Calculated properties

monoclinic ordered Hg0.6Zn0.4Te (#5)
functional: r2SCAN+D3(BJ)
calculated energy gap: 0.38 eV

trigonal LiRbTeCl6 (#149)
functional: r²SCAN
unit-cell parameter a: 6.645 Å
lattice constant c: 7.356 Å

orthorhombic BeSiN2, platinum on the silicon site (Pt_Si), sublattice concentration 1/8
functional: HSE
unit-cell parameter a: 5.104 Å
length of lattice vector b: 5.745 Å
lattice constant c: 4.639 Å
mean dopant–neighbour distance over the 4 closest atoms: 1.994 Å
change in average atomic volume: 2.659 %

tetragonal YMg5Ba4 (#123)
functional: GGA-PBEsol
bulk modulus B0: 21 GPa

tetragonal BiCuBaAs (#129), neutral barium vacancy (V_Ba), 32-atom host supercell
functional: HSE
DOS near EF (about ±0.4 eV): 0.443 states/eV per atom

La2AgAs (Cmcm), (001) surface, 8.8 Å film
functional: r²SCAN
surface formation energy: 0.59 J m-2

orthorhombic AlGa5N6 (#25), neutral aluminum vacancy (V_Al), 48-atom host supercell
functional: HSE
average outward relaxation of the first-neighbor shell around the defect: 0.235 Å
largest host-atom relaxation distance: 0.242 Å

TlHgCl3 (Pnma)
functional: HSE
calculated energy gap: 3.64 eV
expt.: band gap = 2.74 eV (single crystal, 292 K, optical absorption edge)

InCu2Hf, (110)-oriented film, ~9 Å thick, outermost Cu replaced by Co
functional: HSE
calculated energy gap: 0.00 eV

triclinic Sn3Ge8Si3 (#1), lead on the silicon site (Pb_Si) (next to 4 Ge), sublattice concentration 1/6
functional: r²SCAN
unit-cell parameter a: 4.145 Å
length of lattice vector b: 7.174 Å
lattice constant c: 12.48 Å
mean dopant–neighbour distance over the 4 closest atoms: 2.689 Å
change in average atomic volume: 2.969 %

inverse trirutile V2WO6(001), thickness t = 4.3 Å
functional: BEEF-vdW
magnetization M: 0.44 μB per atom

Ta3Nb5 (P4/mmm)
functional: GGA-PBEsol
C33: 275.7 GPa
C44: 39.47 GPa
polycrystalline Poisson's ratio ν (Hill average): 0.385
longitudinal sound velocity vl (polycrystalline): 4.630 km s⁻¹
shear sound speed (polycrystalline): 2.003 km s⁻¹
Debye characteristic temperature from elastic data: 259.1 K